DFT results

1. elpasolite YLiCs₂Cl₆ [Fm3̄m]: r²SCAN+rVV10 net magnetization 0.00 μ_B/atom
2. gamma-TiAl [P4/mmm]: isotropic Eliashberg theory in PBEsol superconducting transition temperature from isotropic Eliashberg theory 0.6 K
3. α-Na₂CO₃: HSE06 hybrid DFT high-frequency dielectric constant ε_∞ 2.14, wavenumber of the lowest optical phonon at the Γ point -138 cm-1, wavenumber of the highest vibrational mode at the Brillouin zone center with TO–LO splitting 1615 cm-1
4. ZnSe: r²SCAN+rVV10 (remark: without LO-TO splitting) highest-frequency Γ mode without LO–TO splitting 209 cm-1 [experiment: highest zone-centre phonon = 205 cm⁻¹ (zinc blende, powder, 300 K, Raman scattering)]
5. La3Ga [P63/mmc]: DFT (PBE) density 6.68 g/cm³, decomposition energy (negative if stable) 36 meV atom⁻¹, cohesive energy (E_coh) 4.11 eV/atom, electronic density of states at the Fermi level N(E_F) 1.32 per eV per atom
6. SnMgCu₂S₄ [I4̄2m]: r2SCAN meta-GGA density 4.01 g/cm³, decomposition energy (negative if stable) 19 meV atom⁻¹, cohesive energy (E_coh) 3.80 eV/atom
7. L12 Al₃Hf [Pm3̄m]: r2SCAN meta-GGA ΔE_f -0.41 eV/atom [experiment: Al3Hf (I4/mmm): formation enthalpy = -148 kJ/mol (powder, 300 K, high-temperature direct drop calorimetry)]
8. Re3Ni [P63/mmc]: r2SCAN meta-GGA unscreened plasma frequency ω_p from the r²SCAN functional 5.48 eV, 300 K resistivity of 8-nm-wide square nanowires calculated with the r²SCAN functional 16.0 uOhm cm, phonon-limited resistivity at 77 K from the Ziman formula (r2SCAN) 1.27 uOhm cm, r2SCAN phonon-limited TCR at room temperature 0.367 % per K, τ_Drude (300 K, r2SCAN) 17.6 fs, resistivity anisotropy ρ_max/ρ_min 1.22